DFT results

A neutral vacant O site (site 1 of 7) in Mg2Zn5O7 [R3m, No. 160] (42 atoms/cell) was studied in DFT-r2SCAN, where its mean outward NN displacement Δr around the defect equals -0.075 Å and its maximum displacement of a host atom from its unrelaxed position equals 0.295 Å. Experimentally, BN (cubic, F-43m) has an electron affinity of -0.3 eV. Within rSCAN, the (110) surface of BN [F-43m] (7.6 Å film) is found to have a CBM depth below vacuum of 3.9 eV. The (100) surface plane of Ni3Fe [Pmmn, No. 59] (8.0 Å thick layer) was studied in DFT-PBEsol, where its magnetic moment per atom equals 1.2 μB per atom. The (110) surface of Fe2CoNi [P4/mmm] (8.1 Å film) was studied in DFT-PBEsol (remark: doubtful: the cells may differ in a second way, such as a distortion that only some of them made, so their differences needn't come from the stated change), where its surface energy γ equals 2.2 J/m^2. Within PET-MAD-S 1.6 (machine-learned potential), the (001) surface of PtCuAl2 [P21] (14.5 Å film) is found to have a surface energy γ of 1.4 J/m^2. The (001) surface of Co2C [Pnnm] (5.7 Å film) was studied in DFT (LDA), where its near-Fermi-level density of states (DOS, window half-width ≈ 0.2 eV) equals 1.538 states/eV per atom. Measurements on Mo2S3Se (alloy, P63/mmc) find an optical gap of 1.79 eV (1 layer, photoluminescence). Within PBE+D3(BJ), a neutral vacant Se site in Mo2S3Se [Pmn21, No. 31] (24 atoms/cell) is found to have a computed largest spacing between adjacent energy levels near the Fermi level of 0.272 eV and a computed ε(lowest unoccupied) − ε(highest occupied) of 0.272 eV. A neutral vacant Cu site (next to 4 Al, 2 Cu and 6 Ni) in Ni3Cu3Al2 [P-4m2, No. 115] (32-atom host supercell, chemical potentials taken from the elemental phases) was studied in PET-OMat-S (machine-learned potential), where its formation enthalpy equals 1.2 eV.